Calculated properties

formula & space group & system & functional & remark & result & observed \\
\hline
MoP & I41md & - & PET-OMAD-S (machine-learned potential) & doubtful: differences from other cells or methods may come from unequal k-meshes, smearings or other settings & stiffness matrix element C44 85.62 GPa; Poisson's ratio from the Hill-averaged bulk and shear moduli 0.320; polycrystalline P-wave velocity 6.760 km s⁻¹; transverse sound velocity vt of the polycrystalline aggregate 3.475 km s⁻¹; Debye characteristic temperature from elastic data 479.0 K & MoP (hexagonal WC-type, P-6m2): Debye temperature 573 K (single crystal, calorimetric, specific heat) \\
zinc-blende BP & F-43m & under biaxial strain of -1.2% in the (110) plane & DFT-PBEsol & - & cell volume per atom 11.3 Å³ per atom & unstrained BP (F-43m): volume 11.77 Å³/atom (diffraction) \\
Ag2AuAsCl6 & Fm-3m & - & PET-MAD-S 1.6 (machine-learned potential) & - & E_form -0.28 eV atom⁻¹ & - \\
LiCuBr2 & P4/mmm & - & SevenNet-l3i5 (machine-learned potential) & - & wavenumber of the lowest-lying optical phonon at the Brillouin zone centre (negative if imaginary) -47.85 1/cm & - \\